Calculated properties

Within HSE06@PBE, ordered Zn₀.₂₅Cd₀.₇₅S (Cm) (under uniaxial strain of +3% in the [001] direction) is found to have a calculated E_g (direct) of 2.205 eV.

As measured, TiO2 (anatase, I41/amd) has a smallest direct gap of 3.98 eV (experiment quoted from earlier work). Within hybrid DFT (HSE06), TiO₂ (titania) (P3₂21) is found to have a calculated E_g (direct) of 4.956 eV.

GePbSSe (Pmn2₁) ([001], [100] shear strain component = +4.5%) was studied in hybrid DFT (HSE06), where its calculated E_g (direct) equals 0.803 eV.

Within HSE06@PBE, CaO₆PbSn₂ (Pmm2) (at a pressure of 2.5 GPa) is found to have a calculated E_g (direct) of 3.729 eV.

Within DFT-PBE, Ge₂HfO₆Ti (P4/mmm) is found to have a calculated E_g (direct) of 1.788 eV.

Within hybrid DFT (HSE06), Sc3Al2N5 (Immm) is found to have a calculated E_g (direct) of 2.255 eV.

GeSi7C8 (P3m1) (+2% uniaxial strain along [0001]) was studied in DFT-PBE, where its calculated E_g (direct) equals 3.354 eV.

Within DFT-PBEsol, ordered InP₀.₇₅As₀.₂₅ (R3m) (biaxially strained by +2% in the (0001) plane) (remark: doubtful: the gap is so narrow that the bands may be crossed or inverted) is found to have a calculated E_g (direct) of 0.125 eV.

Al₂In₃N₆Sc (P31m) (under uniaxial strain of -1.6% in the [112̄0] direction) was studied in HSEsol, where its calculated E_g (direct) equals 2.172 eV.

ordered Si₀.₅Ge₀.₅O₂ (Cmmm) was studied in hybrid DFT (HSE06), where its calculated E_g (direct) equals 4.954 eV.

Within rSCAN, a sheet of GeTe is found to have a calculated E_g (direct) of 1.028 eV.

AlAs₃Ga₂ (P6₃mc) was studied in DFT (r2SCAN), where its calculated E_g (direct) equals 0.956 eV.

Within GW (G0W0 from PBE), HfO₄Sn (Cmmm) (under uniaxial strain of +1% in the [100] direction) is found to have a calculated E_g (direct) of 3.605 eV.

LiNaNb₂O₆ (R3) was studied in DFT (r2SCAN), where its calculated E_g (direct) equals 4.448 eV.

Within PBE+D3(BJ), Mo₂S₇SeW₂ (Pm) (biaxially strained by -1% in the (001) plane) is found to have a calculated E_g (direct) of 1.352 eV.

Within PBE0@PBE, a nanosheet of BiS₃Sb is found to have a calculated E_g (direct) of 2.037 eV.

Experiment gives unstrained Sr2MgWO6 (I4/m) an optical gap of 3.6 eV (at room temperature, from the onset of optical absorption). cubic double perovskite strontium magnesium tungstate (biaxially strained by +2.4% in the (001) plane) was studied in HSE06@PBE, where its calculated E_g (direct) equals 4.607 eV.

When CaTiO3 (orthorhombic perovskite, Pnma) is measured, the smallest direct gap is 3.5 eV (Gamma-Gamma, approximate). CaTiO₃ (calcium titanium oxide) (Amm2) was studied in HSEsol, where its calculated E_g (direct) equals 4.431 eV.

GeSi₂ (Imm2) (biaxially strained by +0.8% in the (001) plane) was studied in GW (G0W0 from PBE), where its calculated E_g (direct) equals 1.530 eV.

ordered W₀.₅Mo₀.₅Te₂ (P6̄m2) was studied in GW (G0W0 from PBE), where its calculated E_g (direct) equals 1.288 eV.

In the lab, BN (hexagonal (layered), P63/mmc) shows a smallest direct gap of 6.42 eV (film, 300 K, photocurrent excitation spectroscopy). BN (boron nitride) (P6̄m2) was studied in GW (G0W0 from PBE), where its calculated E_g (direct) equals 6.183 eV.

ZrSiO₄ (zirconium orthosilicate) (P2/c) was studied in HSE06@PBE, where its calculated E_g (direct) equals 5.848 eV.

A sheet of In3GaTe4 was studied in DFT (LDA), where its calculated E_g (direct) equals 1.236 eV.

Within PBE+D3, Ga3P2As (P3m1) is found to have a calculated E_g (direct) of 0.962 eV.